Computed values

formula; symmetry; case; method; remark; result; observed
Hf2VS3Te3; P3m1; -; rVV10; without LO-TO splitting; top optical phonon 302 cm⁻¹; -
CsCd2BO3BrCl; R3; -; r²SCAN; without LO-TO splitting; top optical phonon 1234 cm⁻¹; -
TiAg; Pmma; -; EAM (force field); without LO-TO splitting; top optical phonon 244 cm⁻¹; -
MnSb2; I4/mcm; -; r²SCAN+rVV10; doubtful; spin polarisation near the Fermi level -12.95 %; -
Ca2CuNiGe2; P-4m2; -; AM05; -; density of states within about 0.2 eV of the Fermi level 0.573 states/eV per atom; -
YNi2Zn3; P6/mmm; -; HISS; -; density of states within about 0.2 eV of the Fermi level 0.464 states/eV per atom; -
RhCo2Sn; P4/mmm; -; MACE-MPA-0 (machine-learned potential); -; "shear modulus (Hill average) 61.84 GPa; Young's modulus (Hill average) 165.1 GPa; elastic constant C11 220.3 GPa; elastic constant C12 166.7 GPa; elastic constant C13 137.0 GPa; elastic constant C33 190.7 GPa"; -
Mg2CdPd3Zn2; Immm; -; r²SCAN+rVV10; -; energy of formation -0.51 eV per atom; -
CsCaCO3F; P-6m2; -; PBEsol; -; bulk modulus 53 GPa; -
Ti2Cu4Ni2B; I4/mmm; -; rMS-RPBEl; doubtful: it includes the strain energy of another functional's geometry; energy of formation -0.03 eV per atom; -
NaSrTlCl6; P312; -; LDA; -; computed band gap 1.99 eV; -
Mg2Cd2S3Se; R3m; -; HSE06; -; volume 24.9 Å³ per atom; -
Ca2RhNi2; Immm; -; PBEsol; -; volume 17.9 Å³ per atom; -
BaAlGaO4; P1; -; r²SCAN; -; mean electron mass 0.42 electron masses; -
Cu2GaAlO4; P-3m1; -; HSE06; -; computed smallest direct gap 3.928 eV; -
NbIrCo; P6_3/mmc; at 4 GPa; HSE06; -; computed band gap 0.00 eV; -
Ba3Sr2N2S2; Cm; -; r²SCAN; doubtful; hole mass (harmonic mean over directions) 2.721 m_e; -
CsKNaP; P-3m1; -; PBEsol; "doubtful: it relaxed to a cell whose proportions differ from the given one's by over 8%; without LO-TO splitting"; top optical phonon 182 cm⁻¹; -
Gd2AsO2; I4/mmm; -; SevenNet-l3i5 (machine-learned potential); -; "shear modulus (Hill average) 25.00 GPa; Young's modulus (Hill average) 66.50 GPa; elastic constant C11 133.8 GPa; elastic constant C12 78.81 GPa; elastic constant C13 17.42 GPa; elastic constant C33 110.8 GPa"; -
half-Heusler NbRhSn; -; -; PBEsol; -; "Poisson's ratio (Hill average) 0.324; longitudinal speed of sound in a polycrystal 5.412 km/s; transverse speed of sound in a polycrystal 2.762 km/s; elastic Debye temperature 344.3 K"; -
InGa5NPBi4; Pmm2; -; HSE06; -; density of states within about 0.4 eV of the Fermi level 0.084 states/eV per atom; -
V4Cr2N3; C2; on the lattice of Nb2V4N3; PBEsol; without LO-TO splitting; top optical phonon 579 cm⁻¹; -
tetragonal YNbO4; -; -0.75% uniaxial strain along [001]; HSE06; -; computed band gap 5.44 eV; YNbO4 (C2/c): optical gap = 4.4 eV (at an unstated temperature, from Tauc plots of transmittance, on a single crystal)
WZ AlAs; -; +2.4% uniaxial strain along [0001], other dimensions held; r²SCAN; -; "mean distance to the nearest neighbour 2.469 Å; shortest distance from As to its first shell of neighbours 2.469 Å; longest distance from As to its first shell of neighbours 2.506 Å"; -